Nb2S (P4/nmm), +3% uniaxial strain along [110] / HSE06+D3(BJ) (remark: without LO-TO splitting) / highest phonon wavenumber at q = 0 (without LO–TO splitting) 344 cm-1
CdI2-type SiS2 (P-3m1) / BEEF-vdW / average volume per atom 19.6 Å³/atom; vs experiment: SiS2 (I-42d): volume 21.34 Å³/atom (diffraction)
GaAl2P2Sb (#119), -1.2% uniaxial strain along [001] / PET-MAD-S 1.6+D3(BJ) (machine-learned potential) / average volume per atom 22.7 Å³/atom
WTa (#227) / PBEsol / mean density of states in a window of roughly ±0.2 eV centred on EF 0.698 states/eV per atom / polarization-averaged intraband plasma energy 8.064 eV / bulk resistivity × MFP, directional mean 6.303 10⁻¹⁶ Ω m²
ordered Ba0.5Sr0.5Pb2Te3 (#12), -3.6% uniaxial strain along [010], other dimensions held / r2SCAN (remark: without LO-TO splitting) / highest phonon wavenumber at q = 0 (without LO–TO splitting) 142 cm-1
CdSn3Te4 (#123) / PET-OMat-S (machine-learned potential) / second-order elastic constant C44 12.43 GPa / Hill-averaged Poisson ratio 0.284 / longitudinal sound velocity vl (polycrystalline) 3.254 km/s / speed of sound (shear waves, polycrystal) 1.788 km/s / elastic Debye temperature θD 187.2 K
NaAgAu2Se2 (#12) / PBEsol / frequency of the lowest Γ-point optical mode (negative values denote imaginary frequencies) -48.68 cm-1 / mean electronic dielectric constant ε∞ 8.278 / directionally averaged long-wavelength refractive index 2.877
Na2RbPS4 (#121) / SG4 / average volume per atom 25.6 Å³/atom
Cd2SnO4 (Pbam) / LDA (remark: doubtful: it includes the strain energy of another functional's geometry) / formation energy -1.64 eV atom⁻¹
ordered Cd0.4Hg0.2Zn0.4S (#160) / r2SCAN (remark: without LO-TO splitting) / highest phonon wavenumber at q = 0 (without LO–TO splitting) 333 cm-1
Ti4Zn (#139), -1.2% biaxial strain in the (100) plane / PBEsol+DMFT / maximum long-time d-shell magnetic moment in the paramagnetic phase 0.241 μB / largest instantaneous d-shell magnetic moment 1.716 μB / QP mass enhancement 1.224
V6Mo3Ti2Cr (Immm) / PET-OMat-S (machine-learned potential) / arithmetic mean of the Voigt and Reuss shear moduli 22.60 GPa / Young's modulus (Voigt–Reuss–Hill average) 65.03 GPa / ω_max(Γ) of the simulation cell 282.0 cm-1 / alloy formation enthalpy from the Fm-3m parent compounds V2MoCr and V2MoTi 1.953 meV per atom / Hill-averaged Poisson ratio 0.438 / longitudinal sound velocity vl (polycrystalline) 5.369 km/s
CuInTeS (#9) / PBEsol / average volume per atom 24.8 Å³/atom
LiNbO3-type MgSiO3 / r2SCAN / average volume per atom 8.4 Å³/atom; vs experiment: MgSiO3 (Pbca): volume 10.41 Å³/atom (diffraction)
Sr2MgS3 (#164) / DD-r2SCANH / calculated minimum direct band gap 4.978 eV
Nb2Cu (Fmmm) / PBEsol / mean density of states in a window of roughly ±0.2 eV centred on EF 0.673 states/eV per atom / average Fermi velocity 4.837 10⁵ m/s
S (#20), +0.75% biaxial strain in the (001) plane / DD-RSH-CAM / calculated minimum direct band gap 3.584 eV
Ag2HgSiO4 (#121) / HSE06 (remark: doubtful) / calculated minimum direct band gap 1.453 eV
Mg2AgAlTe4 (I-42m) / PBEsol / bulk elastic modulus 42 GPa
Ca2Cu2PAs (P-6m2) / HISS / calculated minimum direct band gap 1.768 eV
CaMgGa2Al (#22) / TM / calculated band gap Eg 0.00 eV
PdNi3Si2 (#99) / PBEsol / mean density of states in a window of roughly ±0.2 eV centred on EF 0.156 states/eV per atom / arithmetic mean of the Voigt and Reuss shear moduli 66.17 GPa / Young's modulus (Voigt–Reuss–Hill average) 179.4 GPa / second-order elastic constant C11 252.0 GPa / second-order elastic constant C12 193.0 GPa / second-order elastic constant C13 152.3 GPa
Sc2AsSe (#123) / PBEsol / calculated band gap Eg 0.00 eV
half-Heusler ZrPtSn, -3% uniaxial strain along [001] / HSE06 / calculated band gap Eg 1.17 eV